First-principles data

Calculations on Fe$_2$NiGa intermetallic (F$\bar{4}$3m) with r2SCAN yield an average volume per atom of 11.7 A^3/atom. Measurements on Fe2NiGa (Fm-3m) find a volume of 12.07 Å³/atom (diffraction).
With r2SCAN0, we obtain for Rb$_2$SiF$_6$ (Fm$\bar{3}$m) an average volume per atom of 16.3 A^3/atom.
With r2SCAN, we obtain for PbNd2O2 (I4/mmm) a ΔE$_f$ of -2.68 eV atom⁻¹.
Calculations on Sr2LaTi2O7 (I4mm) with r2SCAN yield a computed VBM–CBM gap of 0.00 eV.
Calculations on Ag$_2$Mn$_3$Te$_4$ (silver manganese telluride) (I$\bar{4}$2m) with r2SCAN+rVV10 yield an average volume per atom of 28.6 A^3/atom.
With r2SCAN+rVV10, we obtain for BaZnSn intermetallic (P6$_3$/mmc) a shear modulus of 30 GPa and an elastic modulus of 73 GPa.
Calculations on P (R$\bar{3}$m) with r2SCAN+rVV10 yield an average volume per atom of 15.9 A^3/atom. Measurements on P (Cmce) find a volume of 19.03 Å³/atom (293 K, diffraction).
Calculations on MnBe$_2$ intermetallic (P6$_3$/mmc) with r2SCAN yield an average volume per atom of 9.3 A^3/atom.
Calculations on MgNi$_2$Cl$_6$ (magnesium nickel chloride) (C2/m) with r2SCAN+U yield a D$_{calc}$ of 2.99 g/cm³ and an E$_{compound}$ − E$_{competing}$ phases of 5 meV atom⁻¹.
With PBE, we obtain for TiVF$_6$ (titanium vanadium fluoride) (Fm$\bar{3}$m) a magnetic moment of 0.00 μB per atom.
With a learned potential (on structures that it relaxed and DFT didn't), we obtain for Be3P2 (I-42d) (ion: Be, by: vacancy, directions: 1) an E$_m$(V_Be) along the lowest-barrier path (MLIP) of 0.62 eV.
Calculations on MgAl2S4 (Pmn21) with r2SCAN yield a D$_{calc}$ of 2.22 g/cm³, an E$_{compound}$ − E$_{competing}$ phases of 18 meV atom⁻¹ and a cohesive energy per atom of 4.34 eV atom⁻¹.
Calculations on V$_2$Se$_2$S (C2/m) with r2SCAN yield a D$_{calc}$ of 5.17 g/cm³, an E$_{compound}$ − E$_{competing}$ phases of 56 meV atom⁻¹, a cohesive energy per atom of 4.51 eV atom⁻¹ and a N(E$_F$) of 0.56 per eV per atom.
Calculations on MnAgAs (manganese silver arsenide) (P6$_3$mc) with r2SCAN yield a computed VBM–CBM gap of 0.16 eV.
With r2SCAN+rVV10, we obtain for Ni$_5$V$_2$O$_9$F$_3$ (P1) an average volume per atom of 10.7 A^3/atom.
With r2SCANh, we obtain for rock-salt ThN (Fm$\bar{3}$m) a magnetic moment of 0.00 μB per atom.
With PBE, we obtain for Mn$_2$RhPd intermetallic (Fm$\bar{3}$m) an average volume per atom of 14.5 A^3/atom.
Calculations on Mg$_2$SiO$_4$ (Fddd) with r2SCAN yield a D$_{calc}$ of 3.21 g/cm³, an E$_{compound}$ − E$_{competing}$ phases of 96 meV atom⁻¹ and a cohesive energy per atom of 5.76 eV atom⁻¹. Measurements on Mg2SiO4 (olivine, Pnma) find a density of 3.22 g/cm³.
With r2SCAN+D4, we obtain for PtC2O2Cl2 (Cmcm) (gap: HSE06, wavelength: 589, thickness: 500) a computed Kane parameter E$_p$ for the transition across the lowest direct bandgap of 1.44 eV.
With r2SCAN, we obtain for MnHg$_7$O$_2$ (manganese mercury oxide) (C2/m) a D$_{calc}$ of 12.08 g/cm³, a cohesive energy per atom of 1.78 eV atom⁻¹ and a N(E$_F$) of 0.30 per eV per atom.
With PBE, we obtain for stannite-type Cu$_2$HgSnS$_4$ an average volume per atom of 22.0 A^3/atom.
Calculations on YAlGe (Cmcm) with r2SCAN yield a D$_{calc}$ of 5.15 g/cm³, an E$_{compound}$ − E$_{competing}$ phases of -33 meV atom⁻¹, a cohesive energy per atom of 4.59 eV atom⁻¹ and a N(E$_F$) of 0.26 per eV per atom.
With PBE, we obtain for rock-salt SrO an incompressibility of 85 GPa. Measurements on it find a bulk modulus of 88 GPa (ultrasonic pulse-echo).
Calculations on CsLaOs2O7 (P4/mmm) with r2SCAN yield a magnetic moment of 0.00 μB per atom.
Calculations on Pt$_2$GaI$_7$ (platinum gallium iodide) (I4$_1$) (compare: mixture) with PBEsol yield a volume calculated with the PBEsol functional of 38.83 A^3/atom and a formation energy calculated with the PBEsol functional of -0.192 eV atom⁻¹.
Calculations on delafossite CuFeO2 (R-3m) with PBE yield an average volume per atom of 11.6 A^3/atom. Experiment gives it a volume of 11.41 Å³/atom (diffraction).
Calculations on ZrNI (P$\bar{3}$m1) with HSE06 yield a computed VBM–CBM gap of 1.43 eV.
With r2SCAN, we obtain for Si4As2S11 (Amm2) a ΔE$_f$ of -0.55 eV atom⁻¹.
With PBE, we obtain for Be$_2$NiN$_2$ (beryllium nickel nitride) (P$\bar{3}$m1) an incompressibility of 206 GPa.
Calculations on Sc$_4$NiSi$_5$ (scandium nickel silicide) (Pmmn) with PBE yield a ΔE$_f$ of -0.80 eV atom⁻¹.
Calculations on FeO(OH)·2H$_2$O (P2$_1$) with r2SCAN+rVV10 yield a D$_{calc}$ of 2.22 g/cm³, an E$_{compound}$ − E$_{competing}$ phases of 73 meV atom⁻¹ and a cohesive energy per atom of 3.96 eV atom⁻¹.
With r2SCAN, we obtain for WMoC (tungsten molybdenum carbide) (Pca2$_1$) a ΔE$_f$ of -0.08 eV atom⁻¹.